DFT results

r²SCAN+D3(BJ) run on ordered Ga₀.₈₇₅Al₀.₁₂₅S (space group P3m1), -0.5% [112̄0] uniaxial strain (remark: without LO-TO splitting) finished: highest zone-center phonon = 468 cm⁻¹
DFT (LDA) run on caesium tin iodide (CsSnI₃) (space group I4/mcm) (remark: without LO-TO splitting) finished: highest zone-center phonon = 119 cm⁻¹
DFT (r2SCAN) run on ordered Si₀.₅Ge₀.₅ (space group Imm2) finished: lattice constant a = 3.919 Å, lattice constant b = 6.778 Å, lattice constant c = 6.785 Å, density = 3.712 g/cm³, mean distance to the nearest neighbour = 2.378 Å, shortest distance from Ge to its first shell of neighbours = 2.388 Å
hybrid DFT (HSE06) run on SrSn₅ (space group P6/mmm), lattice fixed to that of SrIn₅ finished: calculated band gap = 0.00 eV
r²SCAN+D3(BJ) run on ordered Mg₀.₂Zn₀.₈S₀.₂Te₀.₈ (space group I4̄) finished: volume = 26.9 Å³ per atom
DFT (r2SCAN) run on Pb3CaTe4 (space group Cmmm) (remark: doubtful) finished: mean lattice thermal conductivity at 300 K = 1.022 W/(m K), mean lattice thermal conductivity at 300 K with a single isotope of each element = 1.024 W/(m K)
DFT (r2SCAN) run on VIr₃ (space group Pm3̄m) finished: calculated band gap = 0.00 eV
DFT (r2SCAN) run on stannite copper zinc tin selenide finished: volume = 23.1 Å³ per atom; vs lab value: volume = 22.93 Å³/atom (diffraction)
DFT (r2SCAN) run on ordered Mg₀.₂Hg₀.₈Se (space group I4̄m2) finished: formation energy = -0.49 eV per atom
SCAN+rVV10 run on ordered Hf₀.₅Ti₀.₅VGe (space group I4mm) finished: volume = 15.4 Å³ per atom
CHGNet 0.3.0 (machine-learned potential) run on ordered Ga₀.₂₅In₀.₇₅As (space group P3̄m1), sheared by +3% between the [11̄00] and [0001] axes (remark: without LO-TO splitting) finished: highest zone-center phonon = 121 cm⁻¹
DFT (r2SCAN) run on Hf₂Ru (space group P3̄m1) finished: volume = 18.4 Å³ per atom